Calculated properties

Crystal  Symmetry  System  Theory  Remark  Result  experiment
CoCr₃S₄Br₄  No. 38  -  rev-vdW-DF2  -  largest local spin magnetic moment μ_spin 2.818 μ_B  -
TiHf₂Si₃C₆  No. 157  -  vdW-DF-cx  -  effective mass of electrons 0.33 mₑ  -
θ-Al2Cu  I4/mcm  -  PBE+D3(BJ)  -  DOS near EF (about ±0.4 eV) 0.346 states/eV per atom  -
dolomite MgCaC₂O₆  No. 148  boron replacing carbon (B_C), 1/8 substitution  vdW-DF-C09  -  net spin magnetic moment per cell 1 μ_B; largest local spin magnetic moment μ_spin 0.283 μ_B  -
Ta₄N₄SeS₃  No. 107  -  PBEsol  -  G_VRH 70.18 GPa; VRH-averaged elastic modulus E 190.0 GPa; frequency of the highest optical mode at Γ in the computed cell 754.5 cm^-1; excess enthalpy over a mechanical mixture of P4/nmm TaNS and P4/nmm TaNSe 8.360 meV atom⁻¹; Poisson's ratio (Hill) 0.354; speed of sound (longitudinal, polycrystalline) 5.490 km/s  -
Pt2Ni  -  (0001) film, about 13 Å thick ({111} on the underlying cubic axes), with Rh for the outermost Pt  LDA  -  workfunction 5.43 eV  -
CaTaFe4  F-43m  neutral Fe-on-Ta antisite, 24-atom cell, from the pure elements  MACE-MPA-0 (machine-learned potential)  -  E_f 0.74 eV  -
CoFeB  No. 69  -  PBEsol  -  mean atomic volume 8.5 A^3/atom  -
Sn₃Ge₅  No. 160  neutral germanium-site vacancy (V_Ge) (site 4 of 5), 32-atom supercell  PBEsol  -  mean radial shift ⟨Δr⟩ of the defect's first neighbours (negative if inward) -0.511 Å; maximum host-atom displacement 1.903 Å  -
GaNiTi(10-10) slab  No. 189  5.8 Å thin film  PBEsol  -  workfunction 4.31 eV  -
rock-salt LaAs  -  -  PBE  -  mean atomic volume 29.7 A^3/atom  volume = 28.72 Å³/atom (diffraction)
S  Pm-3m  -  PBE+D3(BJ)  -  DOS near EF (about ±0.4 eV) 0.486 states/eV per atom  -
AlBN2  Cm  -  LDA  -  mean atomic volume 8.4 A^3/atom  -
Zn₃MgS₃Se  No. 160  copper replacing zinc (Cu_Zn) (next to 4 S), 1/12 substitution  PBEsol  -  unit-cell edge length a 3.869 Å; lattice constant c 38.27 Å; avg. dopant–NN distance (4 neighbors) 2.305 Å; ΔV/V (per-atom volumes) -0.787 %  -
Al₄As₃P  No. 215  -  r2SCAN  -  excess enthalpy over a mechanical mixture of F-43m AlP and F-43m AlAs 5.162 meV atom⁻¹  -
TaK₃O₈  No. 121  neutral potassium-site vacancy (V_K) (4-fold site), 24-atom supercell, elemental reference states  LDA  doubtful: it includes the strain energy of another functional's geometry  E_f 4.42 eV  -
TaSiC₂(10-10) slab  No. 186  8.3 Å thin film  PBEsol  -  mean nearest-neighbour (NN) spacing 1.923 Å; slab thickness between the outermost nuclei 7.028 Å; shortest nearest-neighbor distance 1.840 Å  -
D019 Ti3Sn  P63/mmc  (0001) surface, 7.0 Å film  PBE  -  DOS near EF (about ±0.2 eV) 2.010 states/eV per atom  -
ScGe₂SbSe₅  No. 156  -  vdW-DF-cx  -  calculated E_gap 0.66 eV  -
W₂S₃Se  No. 6  two-dimensional crystal, 1-layer  PBE+D3(BJ)  -  mean nearest-neighbour (NN) spacing 2.429 Å; distance between the outermost atomic planes 3.561 Å; unit-cell edge length a 3.190 Å; cell parameter along the b axis 11.03 Å  -
cubic VC(001) slab  -  16.5 Å thin film  LDA  doubtful: it includes the strain energy of another functional's geometry  surface energy 1.75 J m⁻²  VC (Fm-3m): mean surface energy = 1.35 J/m²
altaite (PbTe)  -  copper replacing lead (Cu_Pb), 1/16 substitution  PBE  -  calculated largest gap near EF 0.697 eV; calculated occupied-unoccupied gap 0.000 eV  undoped PbTe (rock-salt, Fm-3m): band gap = 0.3 eV
AlInPAs(11-20) slab  No. 160  8.2 Å thin film  PBEsol  -  mean nearest-neighbour (NN) spacing 2.415 Å; slab thickness between the outermost nuclei 6.717 Å; shortest nearest-neighbor distance 2.328 Å  -
ZrSiC₂  No. 156  -  PBEsol  -  unit-cell edge length a 3.315 Å; lattice constant c 11.05 Å; D_calc 4.527 g/cc; mean nearest-neighbour (NN) spacing 1.979 Å; shortest nearest-neighbor distance 1.850 Å  -